Calculated properties

crystal	symmetry	case	theory	remark	result	measured
NiCu	P6̄m2	(112̄0)-oriented surface, 6.2 Å thin film	r2SCAN meta-GGA	-	magnetization M 0.30 μB/atom	-
HfTa2Nb2C5	Cm	neutral C vacancy (site 5 of 5), 30-atom cell, from the pure elements	SevenNet-0 (machine-learned potential)	-	E_form 0.94 eV	-
CdSnMoO₆	P312	-	DFT (PBE)	doubtful	conduction-band effective mass 0.78 m_0	-
rutile-type IrO₂	-	(100)-oriented surface, 9.1 Å thin film	MACE-MPA-0 (machine-learned potential)	-	surface energy σ 1.73 J/m^2	-
Al₂BAs₃	P3m1	(112̄0)-oriented surface, 7.6 Å thin film	DFT (PBEsol)	-	calculated min. direct gap 0.851 eV	-
Sr₂LaTaAs₄	C2/m	(100)-oriented surface, 14.3 Å thin film	vdW-DF2	doubtful	N(E) within ~0.2 eV of E_F 0.290 states/eV per atom	-
Sn3GeO8	Immm	-	SevenNet-l3i5 (machine-learned potential)	-	atomic volume 11.9 Å³/atom	-
Ta₂O₅	Cmmm	(010)-oriented surface, 19.5 Å thin film	DFT (PBEsol)	-	E_vac − E_VBM 5.64 eV	-
Fe₇Co	Im3̄m	-	DFT (PBE)	-	N(E) within ~0.4 eV of E_F 0.744 states/eV per atom; electron spin polarization in an energy window around E_F 8.03 %; largest on-site spin moment 2.524 μB	-
LiO₄I	I4₁/a	-	PBE0@PBE	-	calculated band-gap energy 4.38 eV	-
WSeTe	P3̄m1	nanosheet, layer count 3	DFT-LDA	doubtful	E_vac − E_VBM 4.39 eV	-
Ti₄InAlC₂	P6̄m2	Si_{Al}, sublattice concentration 1/4	PBE+rVV10L	-	N(E) within ~0.4 eV of E_F 0.350 states/eV per atom	-
ordered Sn₀.₅Ge₂.₅N₄	R3̄m	C_{N} (next to 4 Ge), sublattice concentration 1/16	DFT (PBEsol)	doubtful	net spin magnetic moment per cell 0.120 μB; largest on-site spin moment 0.034 μB	-
HfZrN2	R-3m	-	r2SCAN meta-GGA	-	N(E) within ~0.2 eV of E_F 0.303 states/eV per atom; average v_F 8.515 10⁵ m/s	-
TaMoCo₂	Cmmm	-	DFT (PBEsol)	-	unit-cell edge length a 5.348 Å; lattice constant b 7.248 Å; length of lattice vector c 2.693 Å	-
hexagonal diamond Si	-	-	PET-OMAD-S (machine-learned potential)	-	atomic volume 20.0 Å³/atom	Si (Fd-3m): volume 20.02 Å³/atom (300 K, diffraction)
YSc2AlN4	Pmm2	-	PET-OMat-S (machine-learned potential)	-	ω_max(Γ) of the simulation cell 665.9 cm-1	-
Nb2C	P-3m1	neutral Nb vacancy, 27-atom cell, C-rich	PET-OMat-S (machine-learned potential)	-	E_form 3.41 eV	-
Co2ZrSi2	I4/mmm	-	DFT (PBEsol)	-	atomic volume 13.2 Å³/atom	-
wurtzite AlP	-	(101̄0)-oriented surface, 13.5 Å thin film	HSE06@PBE	-	E_vac − E_VBM 6.15 eV	-
NdMn6Si3Ge3	P3m1	-	MACE-MPA-0 (machine-learned potential)	-	K_0 120 GPa	-
KNaSb2O6	R3	-	r2SCAN meta-GGA	-	mass per unit volume 4.637 g/cm3; mean nearest-neighbour distance 2.084 Å; unit-cell edge length a 5.366 Å; length of lattice vector c 17.30 Å; mean nearest-neighbour (NN) distance of sodium for a coordination number of 6 2.582 Å; mean nearest-neighbour (NN) distance of potassium for a coordination number of 6 2.646 Å	-
ordered Zr₀.₅Ti₀.₅C	Pmmn	(010)-oriented surface, 9.1 Å thin film	MACE-MPA-0 (machine-learned potential)	-	surface energy σ 2.03 J/m^2	-
SnGe₅	P3m1	Ga_{Sn}, sublattice concentration 1/4	LAK	doubtful: it includes the strain energy of another functional's geometry	ΔE_sub -0.27 eV	-